{"compound": "zinc-blende gallium arsenide", "space_group": "F-43m", "method": "PBEsol", "mean linear thermal expansion coefficient at 300 K (full QHA, PBEsol) [ppm/°C]": 6.5, "proportion of the positive thermal expansion contribution cancelled by negative-Grüneisen phonons at 300 K in PBEsol [%]": 14, "experiment": "linear thermal expansion coefficient 5.9 10⁻⁶/K (cubic)"}
{"compound": "chalcopyrite copper aluminum disulfide", "method": "PBEsol", "mean linear thermal expansion coefficient at 300 K (full QHA, PBEsol) [ppm/°C]": 7.2, "proportion of the positive thermal expansion contribution cancelled by negative-Grüneisen phonons at 300 K in PBEsol [%]": 7}
{"compound": "alpha′-FeCo", "method": "PBEsol", "mean linear thermal expansion coefficient at 300 K (full QHA, PBEsol) [ppm/°C]": 7.9, "proportion of the positive thermal expansion contribution cancelled by negative-Grüneisen phonons at 300 K in PBEsol [%]": 0.00}
{"compound": "Ba2NiUO6", "space_group": "Fm-3m", "method": "PBEsol", "mean linear thermal expansion coefficient at 300 K (full QHA, PBEsol) [ppm/°C]": 12.5, "proportion of the positive thermal expansion contribution cancelled by negative-Grüneisen phonons at 300 K in PBEsol [%]": 0.00}
{"compound": "ordered Zr0.5Ti2.5N2", "space_group": "C2/m", "method": "PBEsol", "mean linear thermal expansion coefficient at 300 K (full QHA, PBEsol) [ppm/°C]": 6.1, "proportion of the positive thermal expansion contribution cancelled by negative-Grüneisen phonons at 300 K in PBEsol [%]": 0.00}
{"compound": "fergusonite lanthanum niobate", "space_group": "C2/c", "method": "PBEsol", "mean linear thermal expansion coefficient at 300 K (full QHA, PBEsol) [ppm/°C]": 14.3, "proportion of the positive thermal expansion contribution cancelled by negative-Grüneisen phonons at 300 K in PBEsol [%]": 0.00, "experiment": "linear thermal expansion coefficient 17.3 10⁻⁶/K (fergusonite, 298 to 773 K, undoped, from unit cell expansion, HT-XRD)"}
{"compound": "Zr6Ru7Al16", "space_group": "Fm-3m", "method": "PBEsol", "mean linear thermal expansion coefficient at 300 K (full QHA, PBEsol) [ppm/°C]": 9.6, "proportion of the positive thermal expansion contribution cancelled by negative-Grüneisen phonons at 300 K in PBEsol [%]": 1}
{"compound": "zincochromite (zinc chromite)", "method": "PBEsol", "mean linear thermal expansion coefficient at 300 K (full QHA, PBEsol) [ppm/°C]": 4.3, "proportion of the positive thermal expansion contribution cancelled by negative-Grüneisen phonons at 300 K in PBEsol [%]": 13, "experiment": "linear thermal expansion coefficient 7.67 10⁻⁶/K (normal spinel, 298 to 1240 K, high-temperature powder X-ray diffraction)"}